We ran PBEsol on K3NbO8 (I-42m) (-1% biaxial strain in the (110) plane) and found that its average electron effective mass is 2.16 mₑ.
When SrCaVO4 (I4mm) is calculated with SevenNet-0 (machine-learned potential), the wavenumber of the lowest-lying optical phonon at the Brillouin zone centre (negative if imaginary) is 80.36 cm-1.
When MnTe (P63/mmc) (+1% biaxial strain in the (11-20) plane) is calculated with PBEsol (remark: doubtful), the c-axis length is 6.303 angstrom. In experiments on unstrained MnTe (NiAs type, P63/mmc), a = 4.132, c = 6.712 Å.
When Pb2Cd (I4/mmm) (on the lattice of Pb2In) is calculated with PBEsol, the mean magnitude of the group velocity on the Fermi surface is 10.59 10⁵ m/s.
We ran TPSS on Ta3N5 (Cmcm) and found that its hole effective mass (harmonic mean over directions) is 0.543 mₑ.
When SC16 gallium arsenide (Pa-3) is calculated with LDA, the ⟨dNN⟩ is 2.419 angstrom, the unit-cell edge length a is 6.890 angstrom and the average distance from the Ga site to its 4 nearest neighbors is 2.467 angstrom.
We ran vdW-DF-cx on AlB3N2Sb2 (P3m1) and found that its density of states within about 0.2 eV of the Fermi energy is 0.206 states/eV per atom.
When titanium orthosilicate (P-3m1) (lattice fixed to that of GeSiO4) is calculated with PBEsol+U (remark: doubtful), the average electron effective mass is 1.21 mₑ.
We ran PBEsol on cubic perovskite lead metastannate (Pm-3m) (structure relaxed from Pmmm at 4 GPa) and found that its unit-cell edge length a is 4.038 angstrom, its density ρ is 9.430 g/cc, its ⟨dNN⟩ is 2.186 angstrom and its minimum Pb–neighbor distance d_min is 2.855 angstrom. When PbSnO3 (phase not stated) at ambient pressure is measured, the density is 8.1 g/cm³.
When TiZrSe3Te (P21/m) is calculated with PBE, the density of states within about 0.4 eV of the Fermi energy is 0.313 states/eV per atom.
When Sc3InAl2N6 (Cm) ((001)-plane biaxial strain: +0.75%) is calculated with PBEsol (remark: without LO-TO splitting), the top zone-centre optical mode is 692 cm-1.
We ran WC on tin (Ia-3) and found that its density of states within about 0.2 eV of the Fermi energy is 0.312 states/eV per atom.
When WCo2 (P-3m1) is calculated with PBE, the density of states within about 0.2 eV of the Fermi energy is 1.346 states/eV per atom, the mean magnitude of the group velocity on the Fermi surface is 2.315 10⁵ m/s, the near-EF spin polarization is -44.30 % and the maximum atom-resolved spin moment is 0.610 Bohr magnetons.
We ran GW (G0W0@PBE) on 2H-silicon carbide (P63mc) and found that its calculated energy band gap is 3.14 eV. Measurements on SiC (P63mc) find a band gap of 3.2 eV (2H).
We ran r2SCAN on TaCo2 (Fd-3m) and found that its density of states within about 0.2 eV of the Fermi energy is 0.752 states/eV per atom, its near-EF spin polarization is 24.47 % and its maximum atom-resolved spin moment is 1.518 Bohr magnetons.
We ran HSEsol on B4 magnesium selenide (shear strain of +3.6% between the [0001] and [11-20] directions) and found that its calculated energy band gap is 3.47 eV. In experiments on unstrained MgSe (zinc blende, F-43m), the band gap is 4.05 eV (300 K).
We ran PET-MAD-S 1.6 (machine-learned potential) on TaWC2 (R-3m) (+1.12% shear strain between [11-20] and [0001]) and found that its strain energy Es is 0.895 meV/atom and its shear component of the stress tensor is 2.415 GPa.
When BaCaHf2O6 (Fm-3m) is calculated with PBE, the formation energy from the elements is -3.31 eV/atom.
We ran GW (G0W0@PBE) on rocksalt rubidium hydride (under biaxial strain of +1.5% in the (001) plane, other dimensions fixed) and found that its calculated smallest valence-to-conduction band gap at the same k-point is 5.132 eV. In experiments on unstrained RbH (Fm-3m), the optical gap is 4.91 eV (at an unstated temperature, by optical transmission).
When CoAuSe4 (P21/c) is calculated with PBE, the minimum first-shell coordination distance d_min of Au is 2.596 angstrom and the maximum first-shell bond length around gold is 2.983 angstrom.
When EuGe2-type barium disilicide (shear strain of +4.5% between the [11-20] and [0001] directions) is calculated with PBE+D3, the density of states within about 0.2 eV of the Fermi energy is 0.270 states/eV per atom, the strain energy Es is 7.988 meV/atom and the shear component of the stress tensor is 2.237 GPa.
We ran PBEsol on spinel MnFe2O4 (Fd-3m) and found that its density of states within about 0.4 eV of the Fermi energy is 0.480 states/eV per atom, its near-EF spin polarization is -70.69 % and its maximum atom-resolved spin moment is 3.671 Bohr magnetons. As measured, it has an ordered moment of 4.6 μB (spinel, for Mn, 4.2 K, tetrahedral A-site average, about 81% Mn, rest Fe, neutron diffraction).
When Ta3Sn (Pm-3n) is calculated with PBE, the formation energy from the elements is -0.04 eV/atom.
When scandium niobate (Cmmm) (uniaxial ε_[100] = +1.5%, ε⊥ = 0) is calculated with PBE, the ⟨dNN⟩ is 2.021 angstrom, the minimum first-shell coordination distance d_min of Nb is 1.986 angstrom and the maximum first-shell bond length around niobium is 2.029 angstrom.